Simulation summary

| Formula | Space group | System | Theory | Remark | E_form [eV per atom] | expt. |
|---|---|---|---|---|---|---|
| Ga2AlNP2 | #44 | - | PBE | - | -0.42 | - |
| TaTe2 (tantalum ditelluride) | #186 | - | LDA | doubtful: it includes the strain energy of another functional's geometry | -0.29 | - |
| Al3NP2 | #6 | - | PBEsol | - | -0.69 | - |
| BaSnPCl | R3m | - | PET-MAD-S 1.6 (machine-learned potential) | doubtful: it includes the strain energy of another functional's geometry | -1.34 | - |
| In3PAs2 | #156 | - | PBE | doubtful: it includes the strain energy of another functional's geometry | -0.22 | - |
| ordered Hf0.5Zr0.5S2 | #10 | - | MACE-MPA-0+D3(BJ) (machine-learned potential) | - | -1.67 | - |
| Cs2Au2I5Cl | I4mm | - | PBE | - | -0.89 | - |
| CsTlPb2Br6 | #31 | - | PET-OMAD-S (machine-learned potential) | - | -1.19 | - |
| ordered SrHf0.5Zr0.5S3 | #87 | - | MACE-MPA-0 (machine-learned potential) | - | -1.75 | - |
| MgGeO3 (magnesium metagermanate) | #12 | - | MACE-MPA-0 (machine-learned potential) | - | -2.18 | MgGeO3 (phase not stated): formation enthalpy = -1208.3 kJ/mol (298 K) |
| CdScInO4 | #160 | - | SevenNet-l3i5 (machine-learned potential) | - | -2.06 | - |
| GaAlS3 | #9 | - | PW91 | doubtful: it includes the strain energy of another functional's geometry | -0.90 | - |
| Cs3VCr2F12 | #38 | - | PBE | doubtful: it includes the strain energy of another functional's geometry | -3.05 | - |
| NbWS4 | #8 | - | PBE+D3(BJ) | - | -1.07 | - |
| TaNb2P3 | #9 | - | PET-OMAD-S (machine-learned potential) | - | -1.08 | - |
| RuO2 (ruthenium(IV) oxide) | #136 | - | PBEsol | - | -1.16 | formation enthalpy = -305 kJ/mol |
| ordered Zn0.5Cd0.5In2O4 | #216 | - | LDA | - | -1.68 | - |
| Ga2AlPAs2 | Pm | - | rSCAN | doubtful: it includes the strain energy of another functional's geometry | -0.55 | - |
| Ga2Te2S | #9 | - | PBE | - | -0.41 | - |
| Cs2AgAuO2 | #69 | - | SevenNet-l3i5 (machine-learned potential) | - | -0.82 | - |
| beta-MoB2 | R-3m | - | PBE+rVV10L | doubtful: it includes the strain energy of another functional's geometry | -0.46 | MoB2 (hexagonal, P6/mmm): formation enthalpy = -96.2 kJ/mol (298 K) |
| Ba2FeNiF8 | Cm | - | PBEsol | - | -2.85 | - |
| ordered Zn0.25Cd0.75O | #215 | - | PBE | - | -1.09 | - |
| IrRhO4 | #65 | - | LDA | doubtful: it includes the strain energy of another functional's geometry | -1.16 | - |
| rutile TiO2 | P42/mnm | - | PBE | doubtful: it includes the strain energy of another functional's geometry | -2.99 | formation enthalpy = -943.9 kJ/mol (298 K, CODATA review of thermochemical data) |
| ordered InAl0.5Ga0.5S3 | #146 | - | PBE+D3 | doubtful: it includes the strain energy of another functional's geometry | -0.80 | - |
| Sc2Ge2S5 | P-3m1 | sheet, 1 layer | rev-vdW-DF2 | - | -1.24 | - |
| TiCr3Fe4S8 | #164 | - | LDA | not the ground state; doubtful: it includes the strain energy of another functional's geometry | -0.55 | - |
| YSc4N5 | I4/mmm | - | PBEsol | - | -2.01 | - |
| SnPb3Se4 | #221 | - | PBEsol | - | -0.50 | - |
| Sc6FeSb2 | #189 | - | PBE | - | -0.58 | - |
| CuSnO2 | P4mm | - | MACE-MPA-0 (machine-learned potential) | doubtful: it includes the strain energy of another functional's geometry | -0.95 | - |